Formula; Symmetry; Case; Theory; Remark; Result; lab value
VNiGe(010) slab; Pnma, orthorhombic; 3.6 Å film; HSEsol; -; electron work function 4.62 eV; -
HfTi4Se8Te2; P-3m1, trigonal; neutral Te interstitial, 45-atom cell; r2SCAN+D3(BJ); -; maximum displacement of a host atom from its unrelaxed position 3.918 angstrom; -
Y3ScO6; R-3; Zn substituting for Sc (site 1 of 2), 1 in 4; r2SCAN; -; "M_tot per cell 1 Bohr magnetons; largest single-site spin moment (m_max) 0.132 Bohr magnetons"; -
Y6GaAs2(10-10) slab; P-62m, hexagonal; 13.6 Å film; HISS; doubtful: it includes the strain energy of another functional's geometry; surface energy γ 0.62 J/m^2; -
PtS (platinous sulfide); P4_2/m, tetragonal; -; AM05; -; computed HOMO-LUMO gap 0.181 eV; -
SnSe5; C2/m; -; HSE12s; -; computed smallest valence-to-conduction band gap at the same k-point 1.409 eV; -
Al4AsSb3; I-42m, tetragonal; substitutional Sn on the Al site (site 1 of 2), 1 in 16; LAK; doubtful: it includes the strain energy of another functional's geometry; substitution energy 1.38 eV; -
W4Mo3C7; P-6m2; Hf substituting for W (site 2 of 2), 8.33% Hf; r2SCAN+SOC; -; D(E) averaged from about 0.4 eV below to about 0.4 eV above EF 0.228 states/eV per atom; -
TiV2Ir; Ama2; -; vdW-DF-C09; -; computed energy gap 0.00 eV; -
YSc4Pd5(110) slab; P4/mmm, tetragonal; 7.0 Å film; PBEsol; -; electron work function 3.64 eV; -
Hf3Zr3C2N4; P3m1, trigonal; neutral Zr vacancy defect (site 1 of 3), 36-atom cell; HSE06; -; D(E) averaged from about 0.4 eV below to about 0.4 eV above EF 0.207 states/eV per atom; -
Mn6BGe2; P-62m; neutral Mn vacancy (14-fold site), 27-atom cell; v2-sregTM; -; "D(E) averaged from about 0.4 eV below to about 0.4 eV above EF 0.766 states/eV per atom; spin polarization near the Fermi level -9.58 %; M_tot per cell 48.34 Bohr magnetons; largest single-site spin moment (m_max) 3.140 Bohr magnetons"; -
Ga2MnWO8(100) slab; Cmmm, orthorhombic; 9.5 Å film; PBEsol; -; surface energy γ 1.97 J/m^2; -
SrMgGe3; Cmcm; -; r2SCAN; -; formation energy -0.35 eV atom⁻¹; -
SnGe4Se4Te(11-20) slab; R3m, rhombohedral; 4.0 Å film; HSE06; -; surface energy γ 0.15 J/m^2; -
YZr4N4; I4/m, tetragonal; -; HSE06; -; D(E) averaged from about 0.2 eV below to about 0.2 eV above EF 0.281 states/eV per atom; -
Ti2MoGe2; P4/mbm, tetragonal; -; PBEsol; without LO-TO splitting; maximum zone-center phonon frequency (no LO-TO splitting) 341 cm^-1; -
IrRhAl2(110) slab; Fm-3m, cubic; 6.3 Å film; r2SCAN; -; "⟨dNN⟩ 2.548 angstrom; z_max − z_min of the slab's atomic positions 4.313 angstrom; min. internuclear distance 2.510 angstrom"; -
Mg2Ti3AlS8; R-3m, rhombohedral; neutral S vacancy defect (next to 1 Al, 1 Mg and 2 Ti), 28-atom cell, from the pure elements; MACE-MPA-0 (machine-learned potential); -; formation energy E_f 3.47 eV; -
TiPd2In; Fm-3m; (110) surface, 11.2 Å film; HISS+SOC; -; electron work function 4.30 eV; -
BaPb2C2O6F2; R-3m; In substituting for Pb, 1 in 8; r2SCAN+D3(BJ); -; "lattice parameter along the a axis 5.135 angstrom; lattice constant c 23.43 angstrom; average distance from the dopant site to its nearest neighbor 2.073 angstrom; ΔV/V (per-atom volumes) -0.495 %"; -
Ba2V2O7; C2/m; (110) surface, 12.3 Å film; HSE12s; -; computed energy gap 5.38 eV; bulk Ba2V2O7 (P-1): band gap 3.09 eV (powder, UV-visible absorption edge)
Co3Ni; R-3m; (11-20) surface, 7.3 Å film; vdW-DF-C09; doubtful: it includes the strain energy of another functional's geometry; surface energy γ 3.27 J/m^2; -
Ag2CuSnS4; I-4, tetragonal; -; r2SCAN; -; "lattice parameter along the a axis 5.708 angstrom; lattice constant c 10.89 angstrom"; -
Nb4B2SnAs(11-20) slab; P-6m2, hexagonal; 5.0 Å film; r2SCAN+SOC; -; electron work function 4.00 eV; -
half-Heusler MnRhSb(110) slab; -; 4.2 Å film; r2SCAN; -; "⟨dNN⟩ 2.501 angstrom; z_max − z_min of the slab's atomic positions 2.314 angstrom; min. internuclear distance 2.457 angstrom"; -
La3IrNi2Zn3; P-62m, hexagonal; -; r2SCAN; -; D(E) averaged from about 0.2 eV below to about 0.2 eV above EF 0.624 states/eV per atom; -
Cu3Si (tricopper silicide); Pm-3m, cubic; (311) face, 9.7 Å film; r2SCAN; -; "⟨dNN⟩ 2.417 angstrom; z_max − z_min of the slab's atomic positions 8.522 angstrom; min. internuclear distance 2.331 angstrom"; -
TiAu2Cu; P4/mmm, tetragonal; -; HSE06; -; "D(E) averaged from about 0.2 eV below to about 0.2 eV above EF 0.366 states/eV per atom; spin polarization near the Fermi level 6.84 %; largest single-site spin moment (m_max) 0.815 Bohr magnetons"; -
Cd2Hg2ZnS5(100) slab; I-4m2, tetragonal; 6.1 Å film; r2SCAN; -; surface energy γ 0.42 J/m^2; -
Ga3Al2N3As2; Cm, monoclinic; -; PBEsol; -; mean atomic volume 14.8 Å3/atom; -
SnPO3F (stannous monofluorophosphate); P2_1/c, monoclinic; freestanding sheet, 1 layer; LDA; -; ionization potential 6.96 eV; -